Simulation summary

We ran GLLB-SC on ordered Ge0.25Si0.75 (space group P2/m, no. 10) (+1% uniaxial strain along [100], other dimensions held) and found that its hole effective mass mh* harmonically averaged over directions is 0.219 m0.
When YLuAl2O6 (space group P-3m1, no. 164) is calculated with DFT (LDA), the hole effective mass mh* harmonically averaged over directions is 1.238 m0.
When ordered Hg0.25Mg0.75S0.75Se0.25 (space group P3m1, no. 156) (on the lattice of HgCd3S3Se) is calculated with DFT-PBE, the hole effective mass mh* harmonically averaged over directions is 0.299 m0, the polycrystalline shear modulus in the Voigt-Reuss-Hill approximation is 18.63 GPa, the isotropic Young's modulus in the Voigt–Reuss–Hill (VRH) scheme is 47.28 GPa, the stiffness matrix element C11 is 60.89 GPa and the stiffness matrix element C12 is 23.98 GPa.
We ran PBE+D3(BJ) on InB7N8 (space group Amm2, no. 38) (remark: doubtful) and found that its hole effective mass mh* harmonically averaged over directions is 1.054 m0.
When ordered MgZr0.5Ti0.5O3 (space group I4mm, no. 107) is calculated with DFT-PBEsol (remark: doubtful), the hole effective mass mh* harmonically averaged over directions is 1.409 m0.
We ran mBJ on VF2 (space group P42/mnm) (-1% biaxial strain in the (001) plane) and found that its hole effective mass mh* harmonically averaged over directions is 4.410 m0 and its largest on-site spin moment is 2.759 μ_B.
When ordered MoS0.25Se1.25Te0.5 (space group Pm, no. 6) (-2.25% uniaxial strain along [010], other dimensions held) is calculated with DFT (LDA), the hole effective mass mh* harmonically averaged over directions is 1.149 m0.
When ordered AlAs0.75Sb0.25 (space group R3m, no. 160) (+2.4% biaxial strain in the (10-10) plane) is calculated with DFT-PBEsol, the hole effective mass mh* harmonically averaged over directions is 0.217 m0, the strain energy is 11.13 meV atom⁻¹ and the average of the two in-plane principal stresses (tension taken as positive) is 2.993 GPa.
We ran DFT-PBE on Mg2SnS4 (space group Pnma) (+1.2% uniaxial strain along [010]) and found that its hole effective mass mh* harmonically averaged over directions is 0.749 m0, its strain energy is 0.592 meV atom⁻¹ and its uniaxial normal stress (compression negative) is 0.738 GPa.
We ran DFT-PBE on K2MgGeO4 (space group F-43m, no. 216) (remark: doubtful) and found that its hole effective mass mh* harmonically averaged over directions is 2.352 m0.
When TiSi3O8 (space group Cmmm, no. 65) is calculated with PW91, the hole effective mass mh* harmonically averaged over directions is 1.549 m0.
When tetragonal LaOBiS2 (+0.75% uniaxial strain along [110]) is calculated with PBE+D3(BJ) (remark: doubtful), the hole effective mass mh* harmonically averaged over directions is 1.669 m0.
When ordered Mg0.2Zn0.8Te (space group R3m, no. 160) is calculated with r2SCAN+D3(BJ), the hole effective mass mh* harmonically averaged over directions is 0.279 m0.
When Mg2CdZn3O6 (space group P3m1, no. 156) is calculated with PBE+D3, the hole effective mass mh* harmonically averaged over directions is 1.168 m0.
When ordered ZnS0.4Te0.6 (space group R3m, no. 160) (-1.5% uniaxial strain along [1-100]) is calculated with DFT-PBEsol (remark: doubtful: the gap is so narrow that the bands may be inverted), the hole effective mass mh* harmonically averaged over directions is 0.183 m0.
When BaSrSnTiO6 (space group Pmmm, no. 47) is calculated with DFT-PBEsol, the hole effective mass mh* harmonically averaged over directions is 1.066 m0.
When ordered Mg0.25Zn0.75O (space group P3m1, no. 156) (-1.2% biaxial strain in the (11-20) plane) is calculated with DFT-PBEsol, the hole effective mass mh* harmonically averaged over directions is 0.727 m0, the strain energy is 2.015 meV atom⁻¹ and the average of the two in-plane principal stresses (tension taken as positive) is -2.068 GPa.
We ran SCAN on a nanosheet of ordered Zn0.5Hg0.5Br2 and found that its hole effective mass mh* harmonically averaged over directions is 0.775 m0.
When ordered In0.5Ga0.5AlO3 (space group R3, no. 146) (-0.8% biaxial strain in the (0001) plane) is calculated with DFT (LDA) (remark: doubtful), the hole effective mass mh* harmonically averaged over directions is 1.972 m0.
We ran DFT-PBE on LuGaAl2O6 (space group R3, no. 146) (+2.4% biaxial strain in the (10-10) plane, other dimensions held) (remark: doubtful) and found that its hole effective mass mh* harmonically averaged over directions is 3.284 m0.
We ran DFT (r2SCAN) on half-Heusler TiCoSb (space group F-43m) (at 2 GPa) and found that its hole effective mass mh* harmonically averaged over directions is 0.707 m0. As measured, TiCoSb (half-Heusler C1b, F-43m) at ambient pressure has a hole mass of 0.59 m_e (single crystal, light holes, ARPES).
We ran DFT-PBE on Sc2InAl2N5 (space group C2/m) (remark: doubtful) and found that its hole effective mass mh* harmonically averaged over directions is 0.561 m0.
When ordered Cd0.5Zn0.5SnO3 (space group R3, no. 146) is calculated with DFT-PBEsol, the hole effective mass mh* harmonically averaged over directions is 2.401 m0.
When MgLu2TiO6 (space group P4/mmm, no. 123) (on the lattice of MgLa2TiO6) is calculated with DFT-PBEsol (remark: doubtful), the hole effective mass mh* harmonically averaged over directions is 1.310 m0.
We ran DFT-PBE on tin dioxide (space group Fd-3m, no. 227) (at 1.5 GPa) (remark: doubtful) and found that its hole effective mass mh* harmonically averaged over directions is 3.164 m0.
We ran DFT-PBE on Mg4PCl5 (space group P-62m, no. 189) (remark: doubtful) and found that its hole effective mass mh* harmonically averaged over directions is 3.447 m0.
We ran GFN1-xTB (tight binding) on GeSi11 (space group Cm, no. 8) (+1.2% biaxial strain in the (001) plane) and found that its hole effective mass mh* harmonically averaged over directions is 0.288 m0, its strain energy is 2.856 meV atom⁻¹ and its average of the two in-plane principal stresses (tension taken as positive) is 1.707 GPa.
When BaSr2Ti3O9 (space group P-3m1, no. 164) (-0.5% biaxial strain in the (0001) plane) is calculated with DFT-PBEsol (remark: doubtful), the hole effective mass mh* harmonically averaged over directions is 1.119 m0.
We ran DFT-PBEsol on cesium thallium trichloride (space group Fm-3m, no. 225) and found that its hole effective mass mh* harmonically averaged over directions is 0.576 m0.
We ran DFT-PBEsol on CsCNS (space group Pnma) (+1.2% shear strain between [010] and [001]) and found that its hole effective mass mh* harmonically averaged over directions is 4.296 m0, its strain energy is 0.015 meV atom⁻¹ and its shear stress τ is 0.014 GPa.
We ran r2SCAN+rVV10 on ordered W0.5Mo0.5S2 (space group Pmma, no. 51) (on the lattice of WMoSe4) and found that its hole effective mass mh* harmonically averaged over directions is 0.751 m0.
We ran DFT (r2SCAN) on ZrGeSi2O8 (space group P3, no. 143) (remark: doubtful) and found that its hole effective mass mh* harmonically averaged over directions is 2.575 m0.